KSnSeS2 (P1) was studied in r²SCAN, where its ε_s equals 11.1.

Mg2ZrIn5 (C222) was studied in vdW-DF2 (remark: doubtful: the cell and its end members may not have kept one structure), where its energy relative to the composition-weighted average of MgZr₃ and MgIn₃ in their I4/mmm forms equals -1.992 meV per atom.

orthorhombic AgAuY₂ (Amm2, No. 38) was studied in PET-OMat-S (machine-learned potential), where its lowest zone-center optical phonon frequency (negative if imaginary) equals 75.78 cm-1.

Within rVV10, rhombohedral MoS₂ is found to have a lowest zone-center optical phonon frequency (negative if imaginary) of 269.8 cm-1.

orthorhombic AuIr₂Zn₃ (Cmmm, No. 65) was studied in SCAN, where its computed energy gap equals 0.00 eV.

rhombohedral ordered Hg₀.₇₅Zn₀.₂₅Se₀.₅Te₀.₅ (R3m, No. 160) was studied in rVV10, where its mean atomic volume equals 32.4 Å³/atom.

Within GGA-PBEsol, trigonal GeH₆K₂ (P3̄m1, No. 164) (remark: without LO-TO splitting) is found to have a highest optical phonon frequency at Γ of 1639 cm-1.

Within GGA-PBEsol, Ni2GaAl (P4/mmm) is found to have a K_0 of 175 GPa.

Within GGA-PBEsol, monoclinic ordered Sr₀.₂Ca₀.₈O (C2/m, No. 12) (+0.8% equibiaxial strain in (001)) is found to have a lowest zone-center optical phonon frequency (negative if imaginary) of 128.2 cm-1, a mean clamped-ion dielectric constant of 3.861 and a polarization-averaged long-wavelength refractive index of 1.965.

Within r2SCAN-L, MgInZr8Ag2 (I4/mmm) (on the lattice of MgInZr8Cu2) is found to have a density of states N(E) averaged over approximately E_F ± 0.4 eV of 0.844 states/eV per atom.

monoclinic NiPt₃W (Cm, No. 8) was studied in GGA-PBEsol, where its density of states N(E) averaged over approximately E_F ± 0.4 eV equals 0.905 states/eV per atom, its modulus of rigidity (Hill average) equals 118.6 GPa, its Young's modulus (Voigt–Reuss–Hill average) equals 313.9 GPa, its highest zone-center phonon frequency of the computed cell equals 209.1 cm-1, its energy relative to the composition-weighted average of WNi₄ and WPt₄ in their I4/m forms equals -25.33 meV per atom and its polycrystalline Poisson's ratio ν (Hill average) equals 0.323.

hexagonal CMoNTi (P6̄, No. 174) (with the lattice vectors of ZrMoCN) was studied in HSE, where its computed energy gap equals 0.00 eV.

Within mBEEF, cubic CuNb₃ (Pm3̄n, No. 223) is found to have a mean atomic volume of 16.2 Å³/atom.

layered hexagonal MgMoN₂ (+4.5% equibiaxial strain in (101̄0)) was studied in vdW-DF3-opt1, where its mean atomic volume equals 10.3 Å³/atom. In experiments on unstrained MgMoN2 (P63/mmc), the volume is 9.68 Å³/atom (298 K, diffraction).

Within optPBE-vdW, orthorhombic CoMo₂Pt (Pmm2, No. 25) is found to have a mean atomic volume of 14.4 Å³/atom.

Within r²SCAN, monoclinic ordered SrGe₂Te₂.₅S₀.₅ (C2/m, No. 12) (remark: doubtful) is found to have an electron effective mass m* of 0.13 m_e.